{"compound": "MoSSe", "space_group": "P-6m2, No. 187", "system": "-0.8% strain applied along the [1-100] axis", "method": "GW (G0W0@PBEsol)", "theoretical smallest direct gap [eV]": 1.415}
{"compound": "Au3Ge", "space_group": "Fm-3m, No. 225", "system": "external pressure of 10 GPa", "method": "PBEsol", "V/N [Å³ per atom]": 16.5}
{"compound": "In7AlP3Sb5", "space_group": "P3m1, No. 156", "system": "under biaxial strain of +0.8% in the (0001) plane", "method": "vdW-DF2", "V/N [Å³ per atom]": 35.7}
{"compound": "NaSi2N3", "space_group": "Cmc2_1, No. 36", "system": "ε = -2.4% along [010], all other strain components zero", "method": "PBEsol", "remark": "without LO-TO splitting", "ω_max(Γ) [cm^-1]": 1118}
{"compound": "Cu2HgSnSe4", "space_group": "I-4, No. 82", "system": "under biaxial strain of -2% in the (001) plane", "method": "PBE", "cell length a [Å]": 5.763, "c [Å]": 12.16, "ρ_calc [g/cm3]": 6.269, "mean distance to the closest neighbouring atom [Å]": 2.487, "shortest Cu–X distance (X in the first shell) [Å]": 2.425, "first-shell Cu bond distance (max.) [Å]": 2.436, "experiment": "unstrained Cu2HgSnSe4 (tetragonal, I-42m): density 6.514 g/cm³ (calculated from lattice parameters, X-ray)"}
{"compound": "Ga2AlPAs2", "space_group": "P3m1, No. 156", "method": "HSE06", "theoretical VBM–CBM gap [eV]": 1.93}
{"compound": "wurtzite indium(III) phosphide", "method": "PET-OMat-S+D3(BJ) (machine-learned potential)", "remark": "without LO-TO splitting", "ω_max(Γ) [cm^-1]": 327, "experiment": "InP (zinc blende (B3), F-43m): highest zone-centre phonon 306.9 cm⁻¹ (confocal micro-Raman)"}
{"compound": "Sn2Pb3Si3", "space_group": "Pm", "system": "at 1.5 GPa", "method": "PBE", "cell length a [Å]": 7.517, "lattice parameter b [Å]": 3.926, "c [Å]": 8.320, "ρ_calc [g/cm3]": 6.380, "mean distance to the closest neighbouring atom [Å]": 2.571, "shortest Pb–X distance (X in the first shell) [Å]": 2.697}